{"formula": "CsLaHf2O6", "sg": "Pmc21", "xc": "r2SCAN", "V/N [Å^3/atom]": 14.3}
{"formula": "CeCo₂Ni₃", "sg": "Cmmm", "xc": "r2SCAN", "V/N [Å^3/atom]": 13.5}
{"formula": "LuMg₂TaN₄", "sg": "C2/c", "xc": "r2SCAN", "V/N [Å^3/atom]": 11.3}
{"formula": "MgAgAs-type LuNiSb", "xc": "r2SCAN", "V/N [Å^3/atom]": 20.1, "experimental value": "volume 20.04 Å³/atom (diffraction)"}
{"formula": "YHBr2", "sg": "P63/mmc", "xc": "r2SCAN+rVV10", "V/N [Å^3/atom]": 22.1}
{"formula": "LiSbO₂", "sg": "Pc", "xc": "PBE", "V/N [Å^3/atom]": 17.6}
{"formula": "Ga2GeSe", "sg": "P-4m2", "xc": "r2SCAN", "V/N [Å^3/atom]": 23.8}
{"formula": "SrNb₃O₆", "sg": "P6̄2m", "xc": "r2SCAN", "V/N [Å^3/atom]": 14.1}
{"formula": "Cs₄ZrSe₄", "sg": "P4̄2₁c", "xc": "PBE", "V/N [Å^3/atom]": 45.1}
{"formula": "YScSi₂", "sg": "Amm2", "xc": "r2SCAN", "V/N [Å^3/atom]": 20.0}
{"formula": "Sc2FeRu5B2", "sg": "P4/mbm", "xc": "r2SCAN", "V/N [Å^3/atom]": 12.9}
{"formula": "cesium permanganate", "sg": "I4₁/amd", "xc": "PBE", "V/N [Å^3/atom]": 20.7, "experimental value": "CsMnO4 (Pnma): volume 19.32 Å³/atom (diffraction)"}